compound	space group	case	theory	remark	result	experimental value
BaBiF6	C2/m	-	r2SCAN+D3(BJ)	-	density of states within about 0.2 eV of the Fermi level 0.449 states/eV per atom	-
Mo7Ru	Im-3m	-	HISS	-	theoretical band gap 0.00 eV	-
Al₂InP₂As	No. 156	-	HSE06 hybrid DFT	-	density 3.697 g/cm³; mean distance to the nearest neighbour 2.433 Å; lattice constant a 3.998 Å; lattice constant c 19.83 Å; mean distance from the In site to its 4 nearest neighbours 2.549 Å	-
TiZn₂Ag₄GeSe₈	No. 5	-	GGA-PBEsol	-	volume 24.2 Å³/atom	-
TiMoTaC3	P3m1	-	HSE06 hybrid DFT	doubtful: it includes the strain energy of another functional's geometry	energy of formation -0.56 eV/atom	-
ZrTlAg₃S₄	No. 215	(001)-plane biaxial strain: -1%	DD-PBE0	-	theoretical smallest direct gap 3.631 eV	-
monteponite (cadmium oxide)	-	(001)-plane biaxial strain: -2%	rev-vdW-DF2	-	volume 13.1 Å³/atom	unstrained CdO (Fm-3m): volume 12.95 Å³/atom (diffraction)
SrRaSTe	No. 160	fixed BaSrSTe cell	HSE06 hybrid DFT	-	bulk modulus 44 GPa	-
SnCd₃SeTe₃	No. 160	-	r2SCAN meta-GGA	-	volume 27.7 Å³/atom	-
Ag₂SrS₂	No. 164	-	PET-OMAD-S (machine-learned potential)	without LO-TO splitting	top optical phonon 261 cm-1	-
AtBr₂Cl	No. 36	-	HISS+SOC	-	theoretical smallest direct gap 2.581 eV; hole mass (harmonic mean over directions) 2.430 m_e	-
MnHf₂Te₄	No. 12	-	HSE06 hybrid DFT	-	net moment 0.58 μB/atom	-
Ti2BiSb3	Fmm2	-0.5% biaxial strain in the (001) plane	r2SCAN meta-GGA	-	volume 22.2 Å³/atom	-
B19 RhMo	No. 51	-	r2SCAN meta-GGA	-	volume 14.5 Å³/atom	-
HgMo₃	No. 223	-	r2SCAN+rVV10	-	energy of formation 0.38 eV/atom	-
Au2Al2S3Te	C2	-	GGA-PBEsol	without LO-TO splitting	top optical phonon 429 cm-1	-